| crystal | space group | system | method | result | observed |
|---|---|---|---|---|---|
| AlLiRb$_2$F$_6$ | P6$_3$mc | - | r2SCAN+rVV10 | density ρ 4.00 g/cm³; energy relative to competing phases 7 meV per atom; energy of cohesion 4.74 eV atom⁻¹ | - |
| LaCs$_2$IO$_6$ | Fm$\bar{3}$m | - | PBE | net spin moment 0.0 μB/atom | - |
| PdMn$_3$B$_4$ | Pmmn | - | r²SCAN | mean atomic volume 9 Å³/atom | - |
| TlFeSe2 | P3m1 | - | r²SCAN | density ρ 6.28 g/cm³; energy relative to competing phases 157 meV per atom; energy of cohesion 3.28 eV atom⁻¹ | - |
| YMnGa | Amm2 | - | r²SCAN | density ρ 5.72 g/cm³; energy relative to competing phases -7 meV per atom; energy of cohesion 3.91 eV atom⁻¹; total density of states (TDOS) at E$_F$ 0.38 per eV per atom | - |
| TaMn | P4/nmm | - | r²SCAN | net spin moment 0.0 μB/atom | - |
| Tl$_4$RbF$_5$ | I4/m | - | HSEsol | mean atomic volume 21 Å³/atom | - |
| KBiPt2O6 | Cm | - | r2SCAN+rVV10 | computed direct gap E$_g$^dir 1.13 eV | - |
| barium hexafluorohafnate | Cmme | - | r2SCAN+rVV10 | mean atomic volume 15 Å³/atom | - |
| strontium bromoiodide | Pnma | - | HSE06+D3 | computed direct gap E$_g$^dir 4.48 eV; density ρ 5.14 g/cm³; energy relative to competing phases -16 meV per atom | optical gap = 5.7 eV (78 K) |
| Fe$_4$YbGe$_2$ | P4$_2$/mnm | - | the free ion's multiplets | 300 K effective moment of the f-block ion in the free-ion limit 4.5 μ_B | - |
| B1 lithium fluoride | - | - | r²SCAN | shear modulus G 58 GPa; tensile modulus 139 GPa | shear modulus = 51.5 GPa (treated as isotropic solid), Young's modulus = 116 GPa (cubic, polycrystal, 293 K, isotropic average from single-crystal data) |
| GdEuN$_2$ | P4/nmm | - | r²SCAN | bulk modulus 143 GPa | - |
| VUC$_2$ | Pnma | - | r2SCAN+rVV10 | formation enthalpy -0.5 eV atom⁻¹ | - |
| Fe$_{10}$Zr$_{10}$Si$_{10}$H$_9$ | P$\bar{4}$ | double counting: fixed, kelvin: 600 | PBEsol+DMFT at 600 K with a fixed double counting, paramagnetic | gap in the paramagnetic DMFT spectral function 0.0 eV; m*/m$_{DFT}$ from DMFT 1.4; linear specific-heat coefficient γ (DMFT, per f.u.) 91.6 mJ/(mol K²); DMFT long-time local moment along one axis in the paramagnetic state, maximum over sites 0.5 μ_B; largest DMFT instantaneous on-site magnetic moment (z component) 1.74 μ_B | - |
| sodium trifluoromanganate | Cmcm | - | HSE06 | computed direct gap E$_g$^dir 5.07 eV; density ρ 3.57 g/cm³ | NaMnF3 (Pnma): density = 3.508 g/cm³ (X-ray density) |
| Na3AlH6 | Fm-3m | - | AFQMC on cohesion (against r2SCAN) | AFQMC correction to the cohesive energy 0.03 eV atom⁻¹ | - |
| TiAgRbF$_7$ | P2$_1$ | - | a learned potential, which relaxed it where DFT didn't | MLIP-relaxed volume 15.07 Å³/atom; formation energy (MLIP relaxation, no DFT) -2.736 eV atom⁻¹; energy above the hull after geometry optimization with a machine-learning force field alone 25 meV per atom | - |
| BaPr2NiO5 | Immm | - | r²SCAN | mean atomic volume 15 Å³/atom | volume = 14.85 Å³/atom (diffraction) |
| SnSrK$_2$I$_6$ | C2 | - | r²SCAN | computed direct gap E$_g$^dir 3.49 eV | - |
| U$_2$Ba$_2$Cs$_2$O$_9$ | P$\bar{3}$m1 | - | r²SCAN | computed band-gap energy 2.1 eV | - |
| ReTiCa$_2$O$_6$ | P2$_1$/c | - | r2SCAN+U | net spin moment 0.0 μB/atom | - |
| KH$_4$Cl$_5$ | P4/nmm | - | r2SCAN+rVV10 | net spin moment 0.0 μB/atom | - |
| SrAlSiN3 | Cc | - | an optimally tuned hybrid with spin-orbit coupling | computed band-gap energy 5.2 eV | - |